{"compound": "Hf₂Co₂SnTe (hafnium cobalt tin telluride)", "space_group": "P-4m2", "system": "temperature: 300", "method": "r2SCAN+rVV10", "lattice thermal conductivity along c at 300 K by the Boltzmann equation in r2SCAN [W/(m K)]": 18.23}
{"compound": "IPZn₂", "space_group": "Pna2₁", "system": "temperature: 300", "method": "r2SCAN+rVV10", "lattice thermal conductivity along c at 300 K by the Boltzmann equation in r2SCAN [W/(m K)]": 1.13}
{"compound": "AgAl₂SbTe₂", "space_group": "I-4m2", "system": "temperature: 300", "method": "r2SCAN+rVV10", "lattice thermal conductivity along c at 300 K by the Boltzmann equation in r2SCAN [W/(m K)]": 1.34}
{"compound": "Zn4PdO5", "space_group": "P42/mmc", "system": "temperature: 300, grain: 20", "method": "r2SCAN", "lattice thermal conductivity along c at 300 K by the Boltzmann equation in r2SCAN [W/(m K)]": 17.14}
{"compound": "Ba₂ISb", "space_group": "R-3m", "system": "temperature: 300", "method": "r2SCAN+rVV10", "lattice thermal conductivity along c at 300 K by the Boltzmann equation in r2SCAN [W/(m K)]": 1.24}
{"compound": "GaGe6As", "space_group": "I-42m", "system": "temperature: 300", "method": "r2SCAN", "lattice thermal conductivity along c at 300 K by the Boltzmann equation in r2SCAN [W/(m K)]": 33.33, "rise in the lattice thermal conductivity in r2SCAN at 300 K with one isotope of each element [%]": 8.0}
{"compound": "BiRhTe (bismuth rhodium telluride)", "space_group": "P2₁3", "system": "temperature: 300", "method": "r2SCAN", "lattice thermal conductivity along c at 300 K by the Boltzmann equation in r2SCAN [W/(m K)]": 9.63}
{"compound": "AgGaTe₂ (silver gallium telluride)", "space_group": "I-42d", "system": "temperature: 300", "expt.": "thermal conductivity 1.7 W/(m K) (polycrystal, 300 K)", "method": "r2SCAN+rVV10", "lattice thermal conductivity along c at 300 K by the Boltzmann equation in r2SCAN [W/(m K)]": 1.51}
{"compound": "MgSb2", "space_group": "I4122", "system": "temperature: 300", "method": "r2SCAN+rVV10", "lattice thermal conductivity along c at 300 K by the Boltzmann equation in r2SCAN [W/(m K)]": 4.25}
{"compound": "Al₄O₁₂Si₃", "space_group": "C2/m", "system": "temperature: 300", "method": "r2SCAN", "lattice thermal conductivity along c at 300 K by the Boltzmann equation in r2SCAN [W/(m K)]": 20.14}
{"compound": "thortveitite (Sc2Si2O7)", "space_group": "C2/m", "system": "temperature: 300", "expt.": "thermal conductivity 9.3 W/(m K) (polycrystal, 295 K, steady-state thermoreflectance)", "method": "r2SCAN", "lattice thermal conductivity along c at 300 K by the Boltzmann equation in r2SCAN [W/(m K)]": 10.88, "ratio of the lattice thermal conductivity to the linear expansion at 300 K in r2SCAN [MW/m]": 3.85}
{"compound": "BNbO₄", "space_group": "I4₁/amd", "system": "temperature: 300", "method": "r2SCAN", "lattice thermal conductivity along c at 300 K by the Boltzmann equation in r2SCAN [W/(m K)]": 46.19, "ratio of the lattice thermal conductivity to the linear expansion at 300 K in r2SCAN [MW/m]": 11.58}